IrTh$_{2}$Cl$_{2}$ (C2/m, No. 12); r2SCAN+rVV10; volume 28.2 Å^3/atom
PtCa$_{3}$LiO$_{6}$ (R$\bar{3}$c, No. 167); DFT-r2SCAN; volume 12.0 Å^3/atom
TaTiP (Pnma, No. 62); DFT-r2SCAN; volume 15.4 Å^3/atom
spinel Sc$_{2}$CdSe$_{4}$; r2SCAN+rVV10; volume 25.3 Å^3/atom
Ho$_{3}$PrRb$_{4}$Se$_{8}$ (R$\bar{3}$m, No. 166); r2SCAN+rVV10; volume 30.5 Å^3/atom
U$_{2}$NiRbS$_{4}$ (Cmcm, No. 63); DFT-r2SCAN; volume 23.2 Å^3/atom
Mg4SnBi (C2/c); DFT-r2SCAN; volume 25.9 Å^3/atom
farringtonite-type MgCo$_{2}$P$_{2}$O$_{8}$; r2SCAN+U; volume 12.3 Å^3/atom
TaCaO$_{2}$N (P2$_{1}$/c, No. 14); DFT-r2SCAN; volume 12.2 Å^3/atom
AgY$_{2}$Sb$_{4}$ (P$\bar{4}$m2, No. 115); r2SCAN+rVV10; volume 26.3 Å^3/atom
Ag$_{3}$K$_{4}$Cl$_{10}$ (I4/mmm, No. 139); r2SCAN+rVV10; volume 26.2 Å^3/atom
Sc6O (P-31m); DFT-r2SCAN; volume 20.9 Å^3/atom
C6H2N10O10 (P21/c); r2SCAN+rVV10; volume 11.3 Å^3/atom; vs experiment: volume 11.84 Å³/atom (150 K, diffraction)
Dy (Im-3m); DFT-r2SCAN; volume 32.0 Å^3/atom; vs experiment: Dy (P63/mmc): volume 31.52 Å³/atom (diffraction)
CeAc2UO8 (P2/m); DFT-r2SCAN; volume 15.0 Å^3/atom
SrNpP$_{2}$O$_{8}$ (Cmce, No. 64); r2SCAN+U; volume 13.1 Å^3/atom
V$_{3}$Rb$_{6}$Br$_{14}$ (P3, No. 143); r2SCAN+U+rVV10; volume 35.1 Å^3/atom
SrSc2Ni3 (P4/mmm); DFT-r2SCAN; volume 17.9 Å^3/atom
Al$_{2}$RhRu (P4/mmm, No. 123); DFT-r2SCAN; volume 13.2 Å^3/atom
Bi$_{2}$In$_{2}$Ba$_{2}$P (C2/m, No. 12); r2SCAN+rVV10; volume 32.7 Å^3/atom
FeZrP$_{3}$O$_{12}$ (Pna2$_{1}$, No. 33); r2SCAN+U; volume 14.3 Å^3/atom
AlFe$_{14}$Ti (Cmmm, No. 65); DFT-r2SCAN; volume 12.0 Å^3/atom
PtSrGe$_{2}$ (Cmcm, No. 63); DFT-r2SCAN; volume 21.7 Å^3/atom
Ga$_{4}$AgMg$_{5}$ (P4/mmm, No. 123); DFT-r2SCAN; volume 18.5 Å^3/atom